Computed values

crystal  symmetry  case  theory  remark  result  measured
trigonal ZnCd5Te6  P31m  -  DFT (PBEsol)  doubtful  mean clamped-ion dielectric constant 8.711; directionally averaged long-wavelength refractive index 2.951  -
trigonal GaAl2P2As  P3m1  at 0.5 GPa  hybrid DFT (HSE06)  -  calculated smallest direct gap 2.567 eV  -
TiSn3S6Se2  C2/m  on the lattice of HfSn3S6Se2  rev-vdW-DF2  doubtful: the gap is so narrow that the bands may be crossed or inverted  calculated bandgap energy 0.07 eV  -
rhombohedral In3AlAs4  R3m  -  DFT (r2SCAN)  -  calculated smallest direct gap 0.515 eV  -
orthorhombic LaSbS2F2  Pmn21  -  DFT (LDA)  -  calculated bandgap energy 1.69 eV  -
tetragonal SrScSb  I4/mmm  -  DFT (r2SCAN)  -  a-axis lattice constant 4.653 Å; lattice parameter c 16.82 Å; calculated density 4.638 g/cc; average nearest-neighbor distance ⟨d_NN⟩ 3.194 Å  -
La3Y3Zn3Al2Ga  Imm2  -  DFT (PBEsol)  -  average DOS within approximately ±0.4 eV of the Fermi level 0.792 states/eV per atom; Voigt–Reuss–Hill shear modulus 33.77 GPa; Hill-averaged Young's modulus 85.28 GPa; ω_max(Γ) of the simulation cell 234.5 1/cm; ΔE_mix vs. F-43m LaYZnAl and F-43m LaYZnGa -0.971 meV per atom; Hill-averaged Poisson ratio 0.263  -
orthorhombic Mg2SiO4  Fddd  -  DFT (r2SCAN)  -  min. optical phonon freq. at Γ (imag. as negative) 68.87 1/cm  -
1T-SnSe2  P-3m1  -  HSEsol  -  calculated bandgap energy 1.22 eV  band gap = 1.2 eV (300 K, optical absorption)
tetragonal WPd3  I4/mmm  at 10 GPa  DFT (r2SCAN)  without LO-TO splitting  top zone-centre optical mode 244 1/cm  -
rhombohedral Rb3ScAl2Sb3H3  R3  -  GAM  -  formation energy from the elements -0.07 eV/atom  -
trigonal Ba3Sc2ZrO9  P-3m1  under biaxial strain of +3% in the (11-20) plane  DFT (LDA)  -  average DOS within approximately ±0.4 eV of the Fermi level 0.812 states/eV per atom  -
TaIrSi  F-43m  -  PET-OMAD-S (machine-learned potential)  without LO-TO splitting  top zone-centre optical mode 278 1/cm  -
MgAs2  Pna21  -  DFT (r2SCAN)  without LO-TO splitting  top zone-centre optical mode 315 1/cm  -
monoclinic ScAgS2  C2  -  mBJ  -  calculated bandgap energy 1.60 eV  -
Sr2CuInO3S  P4/nmm  +1.6% biaxial strain in the (001) plane  LDA+U  -  V/N 15.7 Å³ per atom  -
cubic BNbO4  F-43m  -  r²SCAN+D3(BJ)-ATM  -  min. optical phonon freq. at Γ (imag. as negative) -45.57 1/cm; mean clamped-ion dielectric constant 2.696; directionally averaged long-wavelength refractive index 1.642; n_e − n_o 0.000  -
rhombohedral W4C3  R3m  -  PET-OMat-S (machine-learned potential)  -  min. optical phonon freq. at Γ (imag. as negative) 58.60 1/cm  -
cubic Mn4Ni4BiSb3  P-43m  -  AM05  -  average DOS within approximately ±0.4 eV of the Fermi level 0.289 states/eV per atom; largest on-site spin moment 3.638 Bohr magnetons  -
Ti3Ta2NbMn3Ru3  Cmm2  -  DFT (PBEsol)  -  polycrystalline longitudinal sound velocity 6.029 km s⁻¹; S-wave velocity of the polycrystalline material 3.192 km s⁻¹; θ_D from the mean sound velocity 440.2 K  -
MAX-phase Hf2SnN  -  -  TM  -  formation energy from the elements -1.19 eV/atom  -
Mo2ZnC  P-6m2  -  DFT (PBEsol)  -  directionally averaged resistivity–mean free path product 16.17 10⁻¹⁶ Ω m²; in-plane ρ_0 × λ (⊥ c) 13.25 10⁻¹⁶ Ω m²; ρ_0λ along c 28.90 10⁻¹⁶ Ω m²; Hill-averaged Poisson ratio 0.277; polycrystalline longitudinal sound velocity 6.500 km s⁻¹; S-wave velocity of the polycrystalline material 3.612 km s⁻¹  -
trigonal CuAlSe2  P3m1  -  DFT (r2SCAN)  -  calculated density 4.714 g/cc; average nearest-neighbor distance ⟨d_NN⟩ 2.365 Å; a-axis lattice constant 3.947 Å; lattice parameter c 6.486 Å; mean Al-site bond distance (CN = 4) 2.459 Å  CuAlSe2 (chalcopyrite, I-42d): density = 4.7 g/cm³
monoclinic Sr2CdC3N6  C2/m  -  hybrid DFT (HSE06)  -  calculated bandgap energy 4.05 eV  -
RbHgGaF6  P312  -  DFT (PBEsol)  -  electron band mass 0.75 m_e  -
trigonal ZnAgCl3  P-31m  -  DFT (PBEsol)  -  V/N 21.8 Å³ per atom  -
Ba3SnS4O  R3m  -  SCAN  -  calculated smallest direct gap 2.869 eV  -
AgAlO2  Pna21  +3% uniaxial strain along [001]  DFT (r2SCAN)  -  min. optical phonon freq. at Γ (imag. as negative) 50.81 1/cm; mean clamped-ion dielectric constant 3.893; directionally averaged long-wavelength refractive index 1.973  -
zircon-type ScVO4  -  -  hybrid DFT (HSE06)  -  calculated smallest direct gap 4.232 eV  optical gap = 3.49 eV (77 K, lowest band of the luminescence excitation spectrum)
SrCaBiI  R3m  -  PET-OMAD-S (machine-learned potential)  -  Voigt–Reuss–Hill shear modulus 13.02 GPa; Hill-averaged Young's modulus 32.82 GPa; elastic tensor component C11 44.89 GPa; elastic tensor component C12 16.26 GPa; elastic tensor component C13 14.25 GPa; elastic tensor component C33 30.13 GPa  -
orthorhombic Cd2PtAg  Pmmm  -  DFT (PBEsol)  -  formation energy from the elements -0.20 eV/atom  -
tetragonal ZrTiAs  I4/mmm  -  AM05  -  calculated bandgap energy 0.00 eV  -